DFT results

| compound | space group | system | functional | remark | result | observed |
|---|---|---|---|---|---|---|
| InGaO3 II | - | - | r2SCAN | without LO-TO splitting | highest zone-center phonon frequency 675 cm⁻¹ | - |
| W2P3 | P63/mmc | - | optPBE-vdW | - | density of states within about 0.2 eV of the Fermi level 0.756 states/eV per atom | - |
| LaPt3Al2 | P6/mmm | - | r2SCAN+SOC | - | calculated band gap 0.00 eV | - |
| ZnIn2SnP4 | I-42m | - | PBEsol | - | hole mass (harmonic mean over directions) 0.128 m_e; shear modulus (Hill average) 35.82 GPa; Young's modulus (Hill average) 91.71 GPa; elastic constant C11 100.0 GPa; elastic constant C12 53.55 GPa; elastic constant C13 53.99 GPa | - |
| Zr2VWCo2Si4 | C222 | - | r2SCAN+rVV10 | - | volume 14.9 Å³ per atom | - |
| AlSiP | R3m | - | PBEsol | - | calculated smallest direct gap 1.780 eV | - |
| Ti4Cr | I4/m | -3% biaxial strain in the (001) plane | PBEsol | - | strain normal to the (001) plane 2.479 % | - |
| AgAu2AsS4 | I-42m | - | PET-OMAD-S (machine-learned potential) | without LO-TO splitting | highest zone-center phonon frequency 305 cm⁻¹ | - |
| RbPN2 | I4/mcm | - | LDA | - | hole mass (harmonic mean over directions) 1.456 m_e; energy of mixing from RbN3 and RbP3 in the I4/mcm structure 195.3 meV/atom | - |
| Pt3Al | P-6m2 | on the lattice of Au3Al | r2SCAN | doubtful | mean Fermi velocity 5.978 10⁵ m/s | - |
| Ba3SrHf2Se8 | C2 | - | r2SCAN | - | highest zone-centre vibration of the computed cell 249.8 cm⁻¹ | - |
| NaMgCuF6 | P312 | - | r2SCAN | - | formation energy -2.72 eV per atom | - |
| Ba4ZnCuO6 | C2/m | - | optB86b-vdW | - | largest spin moment on one atom 0.468 μB | - |
| Mg3ZnO4 | Pmmm | +1.2% biaxial strain in the (001) plane | r2SCAN | - | longest distance from Mg to its first shell of neighbours 2.132 Å; strain normal to the (001) plane -0.601 % | - |
| KNbO3 | R-3 | - | LDA | doubtful: it includes the strain energy of another functional's geometry | formation energy -2.83 eV per atom | KNbO3 (orthorhombic perovskite, Amm2): formation enthalpy -1336 kJ/mol (powder, 298 K, oxide melt solution calorimetry with thermochemical cycle) |
| LiHg2AlSe4 | I-4 | - | PBEsol | - | volume 25.5 Å³ per atom | - |
| Cd2HgSe3 | Cc | +1.5% biaxial strain in the (001) plane, other dimensions held | Stillinger-Weber (force field) | - | lowest optical phonon at the zone centre (negative if imaginary) 59.72 cm⁻¹ | - |
| Heusler Co2FeSi | - | -2.4% uniaxial strain along [001] | r2SCAN | - | lowest optical phonon at the zone centre (negative if imaginary) 266.4 cm⁻¹ | - |
| Ra2LaSbO6 | R-3 | -1.5% uniaxial strain along [11-20] | r2SCAN | doubtful | uniaxial stress, positive in tension -2.300 GPa | - |
| BaCuGa | P-6m2 | - | HSE06 | - | density of states within about 0.2 eV of the Fermi level 0.658 states/eV per atom; mean Fermi velocity 5.416 10⁵ m/s | - |
| Hf2MoAg | P4/mmm | - | PBEsol | - | formation energy -0.12 eV per atom | - |
| SrCaS2O8 | R-3 | - | SevenNet-0 (machine-learned potential) | - | shear modulus (Hill average) 23.04 GPa; Young's modulus (Hill average) 60.27 GPa; elastic constant C11 86.62 GPa; elastic constant C12 47.36 GPa; elastic constant C13 37.14 GPa; elastic constant C33 63.36 GPa | - |
| ScPtNiGa | P-6m2 | - | PBEsol | - | formation energy -0.82 eV per atom | - |
| ZnIn4P4S | R3m | - | r2SCAN+SOC | - | hole mass (harmonic mean over directions) 0.231 m_e | - |